Calculated properties

FeNi3Pt (P-1) / DFT-r2SCAN / log-log slope of magnetic moment versus volume: 0.57 / bulk modulus under hydrostatic loading: 214 GPa
TiRhPt (P63/mmc) / DFT-r2SCAN / density of states at the Fermi level with spin-orbit coupling: 0.63 per eV per atom / E_coh (SOC): 5.87 eV per atom
La2RuB10 (Pbam) / DFT-r2SCAN / volume-specific absorption cross-section σ_abs/V of a small sphere in H₂O (400–700 nm): 11 μm²/μm³ / volume-specific absorption cross-section σ_abs/V of a small sphere in H₂O (700–1350 nm): 4.8 μm²/μm³
Zr6CN3 (R3) / DFT-r2SCAN / d_NN(Zr–N): 2.27 Å / d_NN(Zr–C): 2.29 Å
C2H8Li2N8O8 (C2/c) / r2SCAN+rVV10 / elastic shear modulus: 14.8 GPa / modulus of elasticity in tension: 39.0 GPa / transverse contraction ratio: 0.32 / volumetric mass density: 1.94 g/cm^3 / bulk modulus under hydrostatic loading: 31.1 GPa / universal anisotropy index A^U: 4.6
K2Sr3I8 (C2/m) / r2SCAN+rVV10 / d_NN(Sr–I): 3.23 Å / d_NN(K–I): 3.48 Å
Cr2RuN (R3m) / DFT-r2SCAN / Im ε_inter at ħω = 3 eV: 23 / Im ε_inter at ħω = 5 eV: 9.4
Sr5P8 (C2/m) / DFT-HSE06 / computed band gap E_g: 1.9 eV
Na6VH8 (Fm-3m) / DFT-r2SCAN / separation of the two highest valence bands in the VBM spin channel: 0.00 eV
Ho2O3 (P-3m1) / DFT-r2SCAN / elastic shear modulus: 55.2 GPa / modulus of elasticity in tension: 149 GPa / transverse contraction ratio: 0.35 / volumetric mass density: 9.51 g/cm^3 / bulk modulus under hydrostatic loading: 156 GPa / universal anisotropy index A^U: 5.3 [lab value: Ho2O3 (Ia-3): shear modulus = 65.54 GPa (polycrystal, sonic resonance), Young's modulus = 175 GPa, Poisson's ratio = 0.29 (polycrystal, sonic resonance), density = 8.4 g/cm³ (298 K); Ho2O3 (Mn2O3 type, Ia-3): bulk modulus = 134.68 GPa (polycrystal, 298 K, adiabatic, resonance)]
Ti6RuSn2 (P-62m) / DFT-r2SCAN / N(E_F): 0.99 per eV per atom
Sr2ScVO6 (Fm-3m) / DFT-r2SCAN / ⟨q_Bader⟩(Sr): 1.64 e / ⟨q_Bader⟩(Sc): 2.07 e / ⟨q_Bader⟩(V): 2.40 e / ⟨q_Bader⟩(O): -1.29 e